orthorhombic Hf₄TiW (space group No. 38) | WC | formation energy 0.10 eV per atom
monoclinic Zr₂Ni₇ (space group No. 12) | r²SCAN | formation energy -0.41 eV per atom [experiment: formation enthalpy -366 kJ/mol (by direct synthesis calorimetry)]